Q: What does r2SCAN give for rhombohedral GaAlB2N4 (No. 160) (under 3 GPa)?
A: The volume is 8.3 Å³ per atom.

Task: estimate the rSCAN result for tetragonal IrRh2Ga3 (No. 123).
Answer: volume 13.7 Å³ per atom

Task: estimate the r2SCAN result for arsenopyrite-type FeAsTe (-3% axial strain in the [010] direction).
Answer: volume 17.5 Å³ per atom

Task: estimate the r2SCAN result for trigonal SrAl2C2 (No. 164).
Answer: volume 14.1 Å³ per atom

Task: estimate the PET-MAD-S 1.6 (machine-learned potential) result for HfSnO4 (Cmmm) (-1.5% biaxial strain in the (100) plane).
Answer: volume 12.0 Å³ per atom

Q: What does LDA give for rhombohedral Ag3ScCl6 (No. 148)?
A: The volume is 21.6 Å³ per atom.

Task: estimate the PBEsol result for Re (Pm-3n).
Answer: volume 14.8 Å³ per atom
Measurements on Re (P63/mmc) find a volume of 14.71 Å³/atom (diffraction).

Q: What does r2SCAN give for monoclinic CsGaTe2 (No. 15)?
A: The volume is 42.1 Å³ per atom.

Task: estimate the SevenNet-l3i5 (machine-learned potential) result for tetragonal Ag2CoSnS4 (No. 121) (-1.6% isotropic strain within the (100) plane).
Answer: volume 22.8 Å³ per atom

Q: What does HSE06 give for PbSn3Se4 (Cmmm)?
A: The volume is 27.8 Å³ per atom.

Task: estimate the PBEsol result for hexagonal MgCo5 (No. 189).
Answer: volume 11.3 Å³ per atom

Task: estimate the r2SCAN result for orthorhombic GaAl3AsSb3 (No. 38) (under 4 GPa).
Answer: volume 26.1 Å³ per atom